DFT results

TeO2 (P43212), neutral Te vacancy, 24-atom cell by B3LYP -> theoretical widest gap near the Fermi level 2.637 eV, theoretical gap between filled and empty levels 2.637 eV; vs experiment: undoped TeO2 (α, P41212): optical gap 3.75 eV
PZT 50/50 (Pb2ZrTiO6) (Amm2) by PBEsol -> theoretical widest gap near the Fermi level 2.715 eV, theoretical gap between filled and empty levels 2.715 eV
scandium indium gallium oxide ScIn2GaO6 (R3), neutral missing In atom (site 2 of 2), 40-atom simulation cell by PBE -> theoretical widest gap near the Fermi level 2.477 eV, theoretical gap between filled and empty levels 0.000 eV
GeSi5 (C2/m), neutral missing Si atom (site 3 of 3), 36-atom simulation cell by mBJ -> theoretical widest gap near the Fermi level 0.236 eV, theoretical gap between filled and empty levels 0.000 eV
indium gallium aluminum nitride In2GaAlN4 (P3m1), Cd substituting for Al, 1-in-4 replacement by HSEsol -> theoretical widest gap near the Fermi level 1.496 eV, theoretical gap between filled and empty levels 0.000 eV
In2AlP2As (P3m1), S substituting for P (next to 1 Al and 3 In), 1 in 8 by LDA -> theoretical widest gap near the Fermi level 0.381 eV, theoretical gap between filled and empty levels 0.000 eV
boron nitride (BN), Sn substituting for B in a sheet, in-plane biaxial strain ε = +1.6%, substitution fraction 1/16 by HSE06@PBE -> theoretical widest gap near the Fermi level 3.698 eV, theoretical gap between filled and empty levels 1.502 eV, net spin moment of the cell 1 μB, largest spin moment on one atom 0.192 μB
MoSSe, neutral Mo-on-Se antisite defect in a sheet, 36-atom simulation cell by HSE06 (remark: doubtful) -> theoretical widest gap near the Fermi level 1.372 eV
magnesium indium selenide (MgIn2Se4) (R-3m), neutral missing Se atom (3-fold site), 28-atom simulation cell by LDA -> theoretical widest gap near the Fermi level 0.280 eV, theoretical gap between filled and empty levels 0.280 eV
bismuth oxyselenide (Bi2O2Se) (I4/mmm) by PBE0@PBE -> theoretical widest gap near the Fermi level 1.844 eV, theoretical gap between filled and empty levels 1.844 eV
gallium telluride (GaTe), nanosheet by HSE06 -> theoretical widest gap near the Fermi level 2.234 eV, theoretical gap between filled and empty levels 2.234 eV
SrCaTi2O6 (I-42m) by mBJ -> theoretical widest gap near the Fermi level 3.189 eV, theoretical gap between filled and empty levels 3.189 eV
hexagonal lithium iodide, biaxially strained by -1.2% in the (0001) plane by PBE -> theoretical widest gap near the Fermi level 4.396 eV, theoretical gap between filled and empty levels 4.396 eV; vs experiment: LiI (P63mc): optical gap 6.12 eV (film, exciton spectrum)
thallium bismuth selenide (TlBiSe2) (R-3m), Hg substituting for Tl, at a (0001) biaxial strain of +2% (ordered structure's axes), site fraction 1/7 by r2SCAN -> theoretical widest gap near the Fermi level 0.250 eV, theoretical gap between filled and empty levels 0.000 eV
magnesium hafnium nitride Mg4HfN4 (P-43m), O substituting for N, 1-in-16 replacement by LDA -> theoretical widest gap near the Fermi level 2.181 eV, theoretical gap between filled and empty levels 0.000 eV
scandium aluminum nitride Sc3Al2N5 (R-3m), O substituting for N (next to 3 Al and 3 Sc), dopant: O, 6.67% by MS2 -> theoretical widest gap near the Fermi level 0.774 eV, theoretical gap between filled and empty levels 0.000 eV
AlBAs2 (I2_12_12_1) by mBJ -> theoretical widest gap near the Fermi level 1.597 eV, theoretical gap between filled and empty levels 1.597 eV
gallium aluminum oxide GaAlO3 (Cm), Cd substituting for Ga (4-fold site), 1-in-6 replacement by PBEsol -> theoretical widest gap near the Fermi level 2.841 eV, theoretical gap between filled and empty levels 0.000 eV; vs experiment: GaAlO3 (alloy, R-3c): band gap 6.45 eV (film, XPS energy-loss onset)
defect chalcopyrite mercury gallium selenide, Ti substituting for Ga (site 1 of 2), dopant: Ti, 25% by LDA -> theoretical widest gap near the Fermi level 0.850 eV, theoretical gap between filled and empty levels 0.000 eV; vs experiment: undoped HgGa2Se4 (I-4): band gap 1.95 eV
scandium indium nitride Sc3InN4 (C2/m), Sn substituting for In, 1-in-4 replacement by optB88-vdW -> theoretical widest gap near the Fermi level 0.863 eV, theoretical gap between filled and empty levels 0.000 eV
Li8BC7 (P-1), pair arrangement: intermediate by PBE0@PBE -> theoretical widest gap near the Fermi level 3.884 eV, theoretical gap between filled and empty levels 3.884 eV
Sn3GeO8 (C2/m) by r2SCAN+D3(BJ)-ATM -> theoretical widest gap near the Fermi level 1.818 eV, theoretical gap between filled and empty levels 1.818 eV
cesium potassium chloride CsK5Cl6 (C2/m), Te substituting for Cl (next to 6 K), dopant: Te, 8.33% by HSE06@PBE (remark: doubtful) -> theoretical widest gap near the Fermi level 2.775 eV, net spin moment of the cell 1 μB, largest spin moment on one atom 0.351 μB
CdPbSSe (R3m), neutral missing S atom, 28-atom simulation cell by HSE06 -> theoretical widest gap near the Fermi level 0.812 eV, theoretical gap between filled and empty levels 0.812 eV
zinc tungstate (ZnWO4) (P2/c) by HSE06@PBE -> theoretical widest gap near the Fermi level 4.816 eV, theoretical gap between filled and empty levels 4.816 eV
rock-salt cadmium sulfide (Fm-3m), neutral S interstitial, 32-atom simulation cell by HSE06@PBE -> theoretical widest gap near the Fermi level 1.040 eV, theoretical gap between filled and empty levels 1.040 eV; vs experiment: undoped CdS (greenockite, P63mc): band gap 2.4 eV
gallium selenide (GaSe), neutral missing Se atom in a sheet, 36-atom simulation cell by HSE06 -> theoretical widest gap near the Fermi level 1.406 eV, theoretical gap between filled and empty levels 1.406 eV
Ga7P4As3 (R3), Zn substituting for Ga (site 1 of 3), 1 in 14 by r2SCAN+D4 -> theoretical widest gap near the Fermi level 1.668 eV, theoretical gap between filled and empty levels 0.000 eV
SiGe3O8 (Immm), B substituting for Ge (site 1 of 2), dopant: B, 11.1% by PBEsol -> theoretical widest gap near the Fermi level 2.445 eV, theoretical gap between filled and empty levels 0.000 eV
otavite (cadmium carbonate) by HSE06 -> theoretical widest gap near the Fermi level 4.723 eV, theoretical gap between filled and empty levels 4.723 eV
SbI3Cl8 (P-1), Se substituting for I (next to 2 I), dopant: Se, 8.33% by HSE06@PBE (remark: doubtful) -> theoretical widest gap near the Fermi level 0.780 eV
potassium gold antimonide K3Au3Sb2 (R-3m), Mg substituting for Au, 1-in-12 replacement by LDA -> theoretical widest gap near the Fermi level 0.928 eV, theoretical gap between filled and empty levels 0.000 eV